{"formula": "SnTiCa₂O₆", "sg": "Pmm2, No. 25", "xc": "DFT-PBEsol", "atomic volume [Å³ per atom]": 12.6}
{"formula": "2H-CoBaO₃", "experiment": "a = 5.652, c = 4.763 Å (2H-BaNiO3 type), density 6.1 g/cm³ (BaNiO3 type)", "xc": "DFT-PBEsol", "a-axis lattice constant [Å]": 5.615, "unit-cell edge length c [Å]": 4.720, "D_calc [g/cm³]": 6.295, "avg. NN distance r_NN [Å]": 2.061, "shortest Ba–X distance (X in the first shell) [Å]": 2.812, "d_max from Ba to its first coordination shell [Å]": 2.960}
{"formula": "AlBN₂", "sg": "P6̄m2, No. 187", "xc": "HSE06@PBE", "calculated E_g^dir [eV]": 3.818}
{"formula": "PtSnSe₄", "case": "2D form", "xc": "SCAN", "electron affinity χ [eV]": 4.56}
{"formula": "TlAgTe", "sg": "Pnma, No. 62", "experiment": "formation enthalpy -62.8 kJ/mol (298 K, EMF)", "xc": "PET-MAD-S 1.6 (machine-learned potential)", "heat of formation [eV atom⁻¹]": -0.28}
{"formula": "RuPdGeSi", "sg": "P21", "xc": "DFT-r2SCAN", "heat of formation [eV atom⁻¹]": -0.40}
{"formula": "W₃Se₅Te", "case": "2D form", "xc": "PBE0@PBE", "remark": "doubtful", "ionisation energy [eV]": 5.41}
{"formula": "V₂SrBaS₆", "sg": "P6̄m2, No. 187", "xc": "DFT-PBE", "density of states within about 0.2 eV of the Fermi energy [states/eV per atom]": 0.695, "spin polarisation near the Fermi level [%]": 79.93, "largest single-site spin moment (m_max) [μ_B]": 0.860}
{"formula": "LuYOsAu", "sg": "F-43m", "xc": "DFT-PBEsol", "atomic volume [Å³ per atom]": 19.8}
{"formula": "SnSi₂", "sg": "I4/mmm, No. 139", "xc": "PW91", "density of states within about 0.2 eV of the Fermi energy [states/eV per atom]": 0.485, "mean carrier speed at the Fermi energy [10⁵ m/s]": 11.67, "energy per atom referenced to the P3̄m1 structure [meV per atom]": 216.6}
{"formula": "Pb2TiSnO6", "sg": "P4/mmm", "xc": "DFT-PBEsol", "heat of formation [eV atom⁻¹]": -1.88}
{"formula": "CaHf2O5", "sg": "Cmcm", "xc": "r²SCAN+rVV10", "calculated E_g [eV]": 5.25}